Computed values

formula & space group & system & method & remark & result & experiment \\
\hline
trigonal GeSb4Se7 & #164 & sheared by +1.5% between the [1-100] and [0001] axes & TPSS & doubtful: the gap is so narrow that the bands may be crossed or inverted & calculated smallest direct gap 0.102 eV & - \\
triclinic GaPSSe3 & #1 & same cell size and shape as GaAsSSe3 & PBEsol & - & calculated smallest direct gap 1.895 eV & - \\
rhombohedral Li2CdGeBr6 & #146 & same cell size and shape as Li2CdSnBr6 & optB88-vdW & - & calculated smallest direct gap 2.699 eV & - \\
cubic boron nitride & #216 & sheared by +4.5% between the [110] and [001] axes & WC & - & calculated smallest direct gap 7.960 eV & BN (hexagonal (h-BN), P63/mmc): smallest direct gap = 6.45 eV (film, doped, 300 K, photocurrent excitation spectroscopy) \\
B3 aluminum monophosphide & - & (111) in-plane biaxial strain of -1.5% & r²SCAN0 & - & calculated smallest direct gap 5.288 eV & unstrained AlP (zincblende, F-43m): smallest direct gap = 3.58 eV (300 K) \\
CdZnSe2 & Pmn21 & - & PBEsol & - & calculated smallest direct gap 0.745 eV & CdZnSe2 (alloy, F-43m): band gap = 2.1 eV (experimental value quoted from Adachi's 2009 compilation) \\
monoclinic AcLaTl2Se2S2 & #10 & sheared by +2.25% between the [010] and [100] axes & HSE06 & - & calculated smallest direct gap 2.678 eV & - \\
Mg2Cd3S4Se & Imm2 & - & SCAN & - & calculated smallest direct gap 2.064 eV & - \\
1T-stannic selenide & #164 & - & LDA & - & calculated smallest direct gap 0.910 eV & smallest direct gap = 1.97 eV (CdI2 type, single crystal, 77 K, allowed direct transitions, optical absorption edge) \\
tetragonal Ag2CdZrS4 & #121 & - & HSE06 & - & calculated smallest direct gap 2.565 eV; hole mass (harmonic mean over directions) 1.386 m_e & - \\
monoclinic SiC2O4 & #15 & - & M11 & - & calculated smallest direct gap 8.020 eV & - \\
cubic TiPdPb & #216 & - & TASK & - & calculated smallest direct gap 1.198 eV & - \\
CdHg2Zn2Se5 & Imm2 & - & r2SCAN & - & calculated smallest direct gap 0.354 eV & - \\
orthorhombic Ga5Sb3Se3 & #25 & same cell size and shape as Al5Sb3Se3 & HSE06 & - & calculated smallest direct gap 0.773 eV & - \\
Sc2GaAlN4 & P4/mmm & - & M08-HX & - & calculated smallest direct gap 4.777 eV & - \\
rhombohedral sodium lutetium sulfide & #166 & (0001) in-plane biaxial strain of +3%, no out-of-plane cell relaxation & rev-vdW-DF2 & - & calculated smallest direct gap 3.321 eV & - \\
Cs2AgBiBr6 & Fm-3m & +1.5% biaxial strain in the (001) plane & HLE17 & - & calculated smallest direct gap 3.119 eV & Cs2AgBiBr6 (Fm-3m): smallest direct gap = 2.5 eV (film, optical absorption) \\
GeSiC2 & R3m & +1.2% shear strain between [1-100] and [0001] & LAK & - & calculated smallest direct gap 2.692 eV & - \\
CsRbNaAlH6 & F-43m & - & HISS & - & calculated smallest direct gap 4.184 eV & - \\
tetragonal In2GaAl2As5 & #119 & - & HSE06 & - & calculated smallest direct gap 1.361 eV & - \\
tetragonal germanium disulphide & #122 & - & BEEF-vdW & - & calculated smallest direct gap 2.608 eV & - \\
orthorhombic BeZnSe2 & #33 & at p = 6 GPa & HSE06 & - & calculated smallest direct gap 3.931 eV & - \\
hexagonal YLiO2 & #194 & - & LDA & - & calculated smallest direct gap 3.299 eV & - \\
rhombohedral HgZn3SeTe3 & #160 & at p = 2 GPa & HSE06 & - & calculated smallest direct gap 0.772 eV & - \\